Computed values

monoclinic AlGaIn2As4 [#8] by DFT-PBE -> ΔHf -0.30 eV atom⁻¹
tetragonal niobium(V) chloride [#87] by r²SCAN+D3(BJ)-ATM -> ΔHf -1.45 eV atom⁻¹; vs observed: NbCl5 (C2/m): formation enthalpy = -797.7 kJ/mol (at 298 K)
CdPb6Se2Te5 [R3m] by PW91 (remark: doubtful: it includes the strain energy of another functional's geometry) -> ΔHf -0.31 eV atom⁻¹
hexagonal Cu5Ca [#191] by DFT-PBEsol -> ΔHf -0.10 eV atom⁻¹
rhombohedral CdSnSSe [#160] by PET-OMAD-S (machine-learned potential) -> ΔHf -0.47 eV atom⁻¹
hexagonal Al3Ta4C6 [#194] by DFT-PBE (remark: doubtful: it includes the strain energy of another functional's geometry) -> ΔHf -0.38 eV atom⁻¹
trigonal MoHfSi2C4 [#156] by RPBE (remark: doubtful: it includes the strain energy of another functional's geometry) -> ΔHf 0.04 eV atom⁻¹
SnGeS2Se2 [P3m1] by DFT-r2SCAN (remark: doubtful: it includes the strain energy of another functional's geometry) -> ΔHf -0.27 eV atom⁻¹